Calculated properties

According to DD-r2SCANH with spin-orbit coupling, LiSrPO4 (P31c) has a calculated VBM–CBM gap of 8.9 eV.

According to optB86b-vdW, SnPt3K2S6 (R-3m) has a calculated VBM–CBM gap of 1.4 eV.

When V2O5 (orthorhombic layered (Pmmn)) is measured, the optical gap is 2.38 eV (optical reflectance). At the r2SCAN+U level, vanadium pentoxide (V2O5) (C2/m) shows a calculated VBM–CBM gap of 1.9 eV.

According to DFT-HSE06, CdBeGe2P4 (I-4) has a calculated VBM–CBM gap of 1.7 eV.

At the DD-r2SCANH with spin-orbit coupling level, Mo3TiRb2O12 (C2) shows a calculated VBM–CBM gap of 6.3 eV.

At the DFT-HSE06 level, SnAl2S4 (C2/c) shows a calculated VBM–CBM gap of 2.7 eV.

As measured, Ta2O5 (phase not stated) has a band gap of 3.9 eV. According to DFT-r2SCAN, B-Ta2O5 (C2/c) has a calculated VBM–CBM gap of 3.6 eV.

At the DFT-HSE06 level, Al2GaMnSb3Se (R3m) shows a calculated VBM–CBM gap of 1.3 eV.

At the r2SCAN+U level, VGa2Cu3O6 (Cmcm) shows a calculated VBM–CBM gap of 1.0 eV.

According to DD-r2SCANH with spin-orbit coupling, Fr4SF2 (Cmmm) has a calculated VBM–CBM gap of 3.5 eV.

At the HSE06+D3 level, SnMg4GeS6 (P-3m1) shows a calculated VBM–CBM gap of 1.6 eV.

In experiments on MoO3 (orthorhombic alpha-MoO3, Pnma), the band gap is 3.2 eV. According to an optimally tuned hybrid with spin-orbit coupling, molybdenum trioxide-II (P21/m) has a calculated VBM–CBM gap of 3.6 eV.

At the DFT-HSE06 level, NbHfC2 (P63/mmc) shows a calculated VBM–CBM gap of 0.0 eV.

At the r2SCAN+U level, tristrontium tungstate (Sr3WO6) (P43) shows a calculated VBM–CBM gap of 3.5 eV.

According to DFT-HSE06, BiKTe2 (R-3m) has a calculated VBM–CBM gap of 1.6 eV.

According to G0W0 with spin-orbit coupling, W3SnTi3Pb2O18 (P-1) has a calculated VBM–CBM gap of 3.2 eV.

At the DFT-HSE06 level, ordered Ga0.2Al0.8N (P3m1) shows a calculated VBM–CBM gap of 4.4 eV.

At the G0W0 with spin-orbit coupling level, Ca2NaSbO (P4/mmm) shows a calculated VBM–CBM gap of 1.8 eV.

At the DD-RSH-CAM level, vanadium dioxyfluoride (VO2F) (P63/m) shows a calculated VBM–CBM gap of 7.0 eV.

According to r2SCANh, nickel tantalate (NiTa2O6) (Pbcn) has a calculated VBM–CBM gap of 3.8 eV.

According to DFT-HSE06, InAlAs2 (Pna21) has a calculated VBM–CBM gap of 1.6 eV.

According to DFT-r2SCAN, Al2BiYO6 (Pmn21) has a calculated VBM–CBM gap of 3.5 eV.

According to DFT-HSE06, TaTiKO5 (Pnma) has a calculated VBM–CBM gap of 4.8 eV.

At the DFT-r2SCAN level, AgBaNa (Cmcm) shows a calculated VBM–CBM gap of 0.0 eV.